InZnVO4 (indium zinc vanadium oxide) in No. 17 by PBE+U -> formation energy from the elements -2.12 eV/atom
Nb3VO8 in Cmmm, -3% uniaxial strain along [010] by PBEsol (remark: not the ground state) -> mean density of states in a window of roughly ±0.4 eV centred on EF 0.501 states/eV per atom, spin polarisation in the vicinity of the Fermi level 28.06 %, strain energy 11.58 meV per atom, uniaxial stress (tension positive) -11.21 GPa
palladium by PBEsol -> mean density of states in a window of roughly ±0.2 eV centred on EF 2.136 states/eV per atom, avg. Fermi velocity vF 2.955 10⁵ m/s, G_VRH 54.68 GPa, Young's modulus E in the Hill approximation 150.8 GPa, second-order elastic constant C11 250.2 GPa, second-order elastic constant C12 186.8 GPa; vs experimental value: shear modulus = 44 GPa (fcc), Young's modulus = 123 GPa (polycrystal, 293 K), C11 = 234.1 GPa (0 K, low-temperature limit), C12 = 176.1 GPa (fcc, 0 K)
ordered Ba0.5Sr0.5TiO3 in No. 123, -1.5% biaxial strain in the (110) plane, other dimensions held by PBEsol -> calculated minimum vertical band gap 2.010 eV; vs experimental value: Ba0.5Sr0.5TiO3 (alloy, Pm-3m): smallest direct gap = 3.96 eV (film, optical transmittance)
anti-ReO3 tricopper nitride, -3.6% uniaxial strain along [001] by PET-MAD-S 1.6 (machine-learned potential) -> volume 13.1 A^3/atom; vs experimental value: unstrained Cu3N (Pm-3m): volume = 13.87 Å³/atom (diffraction)
ordered In1.5Al0.5O3 in No. 146 by PBE+D3(BJ) -> lowest optical-branch frequency at the BZ center (negative for an imaginary mode) 128.0 cm-1
dialuminum trisulfide in No. 9, -4.5% biaxial strain in the (001) plane by GW (G₀W₀@PBE) -> calculated minimum vertical band gap 4.146 eV; vs experimental value: unstrained Al2S3 (α, P61): band gap = 4.1 eV (300 K)
CuAlO2 in P4/mmm by optB88-vdW -> mean density of states in a window of roughly ±0.2 eV centred on EF 0.231 states/eV per atom, avg. Fermi velocity vF 1.798 10⁵ m/s
elemental tin in No. 225 by PBE -> volume 28.1 A^3/atom; vs experimental value: Sn (I41/amd): volume = 27.05 Å³/atom (diffraction)
KScSn2O6 (potassium scandium tin oxide) in No. 38 by PBEsol -> me* 0.23 m₀
Ge4SSe3 in Pm, +2% biaxial strain in the (001) plane by HSE06@PBE -> calculated band gap 1.58 eV; vs experimental value: GeS0.25Se0.75 (alloy, Pnma): band gap = 1.27 eV (nanostructure, diffuse reflectance)
Ge7S2Se5 in No. 12 by mBJ (remark: doubtful: the gap is so narrow that the bands may be crossed or inverted) -> calculated band gap 0.03 eV
InB5P6 in No. 8 by PBE -> mean density of states in a window of roughly ±0.4 eV centred on EF 0.099 states/eV per atom
plumbous oxide in No. 225 by PBEsol -> G_VRH 38.56 GPa, Young's modulus E in the Hill approximation 102.4 GPa, Poisson's ratio νH in the Hill approximation 0.328, polycrystalline longitudinal sound velocity 3.755 km s⁻¹, transverse wave speed cT in a polycrystalline solid 1.900 km s⁻¹, elastic Debye temperature θD 244.9 K
Pb2ZrTiO6 in P4mm, -1.2% biaxial strain in the (110) plane by PET-MAD-S 1.6+D3(BJ) (machine-learned potential) -> strain energy 2.477 meV per atom, average in-plane stress (σxx + σyy)/2 (tensile > 0) -2.606 GPa
ordered Sn0.5Ge0.5Te in No. 123 by PBE -> volume 30.6 A^3/atom
Bi2PbSnO6 (bismuth lead tin oxide) in No. 25 by PBE -> volume 18.0 A^3/atom
nickel hexathiohypodiphosphate in No. 12 by rVV10 -> unit-cell parameter a 5.873 Å, unit-cell edge length b 10.17 Å, unit-cell parameter c 6.622 Å, mass density 3.264 g/cm3, mean distance to the closest neighbouring atom 2.144 Å, angle between the a and c axes of the conventional cell 107.1 degrees; vs experimental value: a = 5.815, b = 10.087, c = 6.627 Å (monoclinic layered, powder XRD, on the paper's own axes)
ordered GeZr0.5Ti0.5O3 in No. 225 by LDA -> volume 12.1 A^3/atom
Mn2Cu2OF6 in No. 227 by r2SCAN -> maximum local spin moment 4.400 μ_B
ordered In0.5Al0.5P0.5Sb0.5 in No. 115 by PBE (remark: doubtful: it includes the strain energy of another functional's geometry) -> formation energy from the elements -0.22 eV/atom
ordered Hf0.5Ti0.5VO4 in No. 35, -2% biaxial strain in the (010) plane by r2SCAN -> magnetic moment 0.17 μB per atom
tetragonal PbTiO3 in P4mm by HSE06 -> calculated band gap 2.95 eV
RbKRhF6 (rubidium potassium rhodium fluoride) in No. 216 by PBEsol -> formation energy from the elements -2.18 eV/atom